Compound  Symmetry  Case  Method  Remark  Result  measured
HgMg3S6Zn2  #8  gold substitutional on magnesium (Au_Mg) (site 2 of 3), 1 in every 9 substituted  DFT (r2SCAN)  -  substitution energy E_sub 4.54 eV  -
layered perovskite O4Sr2Ti  -  -  HISS  -  calculated widest gap in the density of states around EF 4.343 eV; calculated E_LUMO − E_HOMO 4.343 eV  band gap = 3.46 eV (K2MgF4-type layered perovskite, powder, diffuse reflectance spectroscopy)
Mg14SnY  #38  silver substitutional on magnesium (Ag_Mg) (site 4 of 7), 1 in every 42 substituted  DFT (r2SCAN)  -  DOS near EF (about ±0.4 eV) 0.430 states/eV per atom  -
Rb2NiS2  -  (010) film, about 11 Å thick (on the ordered crystal's own axes)  DFT (r2SCAN)  doubtful: so small a gap may close between the k-points  calculated electronic band gap 0.05 eV  -
AuNi2Zr2  #127  (101) slab, 10.4 Å thick film  DFT (PBEsol)  -  specific surface energy 2.10 J m-2  -
TaNb2WC4  R3m  (11-20) surface, 4.7 Å film  hybrid DFT (HSE06)  -  WF 4.17 eV  -
Ir5Pd  P-3m1  -  DFT (r2SCAN)  -  unit-cell edge length a 2.728 Å; lattice parameter c 13.38 Å; ρ_calc 20.55 g/cm^3; mean nearest-neighbor separation 2.707 Å; minimum nearest-neighbour distance 2.697 Å  -
MgZnSe2  Cm  -  DFT (PBEsol)  -  atomic volume 24.2 A^3/atom  -